2H-NbSe2 (space group P63/mmc) by r2SCAN+rVV10 => volume 22.3 Å3/atom [experiment: volume 21.44 Å³/atom (diffraction)]
orthorhombic ZnGaAlO4 (space group Imma) by HSE06 hybrid DFT => Nv*K* (electrons, HSE06) 1, smallest principal electron effective mass (HSE06) 0.32 m₀, HSE06 electron effective mass along the heaviest direction 0.33 m₀, assured Fermi surface complexity factor for electrons from HSE06 1, assured conduction-band density of states effective mass at the HSE06 level 0.32 m₀, minimum vertical separation between the two lowest conduction bands near the CBM (HSE06, up to 5 eV) 3.09 eV
monoclinic Y2O2(O2) (space group C2/m) by r2SCAN+U, at the ground state's structure => estimated energy separation from the Ce³⁺ 5d state to the conduction band minimum 0.38 eV
orthorhombic Sr3Ag8 (space group Immm) by r2SCAN meta-GGA => volume 25.1 Å3/atom
trigonal GdCrTeO6 (10-12) (space group P-31c) by r2SCAN+U => surface formation energy 1.28 J/m²
orthorhombic Na2SiN2 (010) (space group Ibam) by r2SCAN meta-GGA => surface formation energy 0.71 J/m²
triclinic Ti7Nb8C16Bi (space group P-1) by GGA-PBEsol => ΔHf -0.52 eV atom⁻¹
alpha-K2Hg3Ge2S8 by r2SCAN meta-GGA => ΔHf -0.66 eV atom⁻¹